Compound	Symmetry	Case	Functional	Remark	Result	expt.
PdCo3Ni4Ge4	P3m1	-	DFT-r2SCAN	doubtful: the cells may be in different spin or electronic states, so their differences needn't come from the stated change	unit cell dimension a 3.971 Å; c-axis length 10.64 Å; calculated density 9.241 g/cc; average nearest-neighbor distance 2.367 Å	-
RbAg2AuS2	C2/m	C2/m order with 67% unlike pairs	DFT-r2SCAN	-	mean atomic volume 28.4 Å^3/atom	-
Ti<sub>2</sub>Pt<sub>3</sub>Ni<sub>3</sub> intermetallic	Pmmm	+0.5% [010] uniaxial strain	DFT-PBEsol	-	E(ε) − E(0) 0.213 meV per atom; axial stress under uniaxial loading (tensile positive) 1.256 GPa	-
CaBe2Ge2-type Ir<sub>2</sub>YSi<sub>2</sub>	-	-2.4% [001] uniaxial strain	DFT-r2SCAN	-	avg. transverse strain ε<sub>T</sub> 0.863 %	-
Li<sub>3</sub>SbSSe<sub>3</sub>	R3m	-	SevenNet-0 (machine-learned potential)	-	bulk modulus 6 GPa	-
hafnium tungsten nitride (HfWN<sub>2</sub>)	P-6	+0.8% (10-10) biaxial strain	sX-LDA	-	D(E) averaged from about 0.4 eV below to about 0.4 eV above E<sub>F</sub> 0.141 states/eV per atom	-
HgCu<sub>2</sub>GeS<sub>2</sub>Te<sub>2</sub>	Fmm2	-	DFT-r2SCAN	-	mean atomic volume 24.2 Å^3/atom	-
Cu<sub>7</sub>Al intermetallic	Fm-3m	-	SG4	-	formation enthalpy -0.09 eV/atom	-
Sc2Te3	Fddd	+0.5% biaxial strain in the (100) plane	vdW-DF2	-	E(ε) − E(0) 0.272 meV per atom; average in-plane normal stress (+ tensile, − compressive) 0.334 GPa	-
cesium aluminum sulfide (CsAlS<sub>2</sub>)	C2/c	-	DFT-PBEsol	-	electron band mass 0.32 m₀	-
MgSc2GeO6	R3	on the lattice of MgSc2HfO6	DSH	-	calculated smallest direct gap 6.548 eV	-
Al<sub>4</sub>InBAs<sub>6</sub>	Cm	-	r²SCAN+rVV10	-	photon energy at which the absorption coefficient reaches 10 μm⁻¹ 2.541 eV; reflectance (589 nm) 31.80 %; n at 589 nm 3.577; optical extinction coefficient at a wavelength of 589 nm 0.174; n at 193 nm 1.356; optical extinction coefficient at a wavelength of 193 nm 2.756	-
cobalt zirconium silicide (Co<sub>2</sub>ZrSi<sub>2</sub>)	I4/mmm	-	PET-OMat-S (machine-learned potential)	-	mean atomic volume 13.6 Å^3/atom	-
CrMn<sub>2</sub>Ir<sub>3</sub> intermetallic	Amm2	-	DFT-r2SCAN	-	calculated energy gap 0.00 eV	-
Pd<sub>3</sub>In intermetallic	Pm-3m	-	rSCAN	-	mean atomic volume 16.0 Å^3/atom	-
tungstic oxide	Pm-3m	at 5 gigapascals	MN12-SX	-	calculated energy gap 2.02 eV	WO3 (P21/c) at ambient pressure: band gap 2.68 eV (bulk)
TiZnCd₂	#123	on the lattice of TiZnIn2	HSE03	doubtful	Voigt-Reuss-Hill Poisson ratio ν<sub>VRH</sub> 0.278; longitudinal wave speed c<sub>L</sub> in a polycrystal 4.095 km/s; transverse elastic wave velocity in the polycrystal 2.269 km/s; θ<sub>D</sub> from the mean sound velocity 283.5 K	-
Nb<sub>2</sub>TaSe<sub>6</sub>H<sub>3</sub>	Cc	-	rVV10	-	mean atomic volume 17.4 Å^3/atom	-
MnOs<sub>6</sub>Al<sub>5</sub> intermetallic	Cmmm	-	DFT-r2SCAN	-	net magnetization 0.18 μB/atom	-
hafnium tin sulfide (HfSnS<sub>4</sub>)	P2/m	in the SnPtS<sub>4</sub> lattice	DFT-HSE06	doubtful	calculated energy gap 0.49 eV	-
PdLi8	I4/mmm	-	MACE-MPA-0 (machine-learned potential)	-	elastic stiffness c44 16.23 GPa; Voigt-Reuss-Hill Poisson ratio ν<sub>VRH</sub> 0.325; longitudinal wave speed c<sub>L</sub> in a polycrystal 4.536 km/s; transverse elastic wave velocity in the polycrystal 2.311 km/s; θ<sub>D</sub> from the mean sound velocity 297.8 K	-
magnesium manganese telluride (MgMn<sub>5</sub>Te<sub>6</sub>)	P3m1	-	SevenNet-0 (machine-learned potential)	-	mean atomic volume 32.7 Å^3/atom	-
lanthanum nickel sulfide (LaNi<sub>2</sub>S<sub>4</sub>)	I4<sub>1</sub>/a	ferromagnetic (110) planes stacked antiferromagnetically	DFT-PBEsol	doubtful	maximum atom-resolved spin moment 0.280 μB	-
C<sub>4</sub>H<sub>2</sub>N<sub>2</sub>O<sub>4</sub>	P2<sub>1</sub>/c	at 1.5 gigapascals	r²SCAN+D3(BJ)	-	unit cell dimension a 4.889 Å; lattice parameter b 8.499 Å; c-axis length 6.264 Å; calculated density 2.166 g/cc; average nearest-neighbor distance 1.151 Å; minimum first-shell distance around C 1.209 Å	C4H2N2O4 (P21/c): a = 5.163 Å (single crystal, 293 K, single-crystal X-ray diffraction, on the paper's own axes)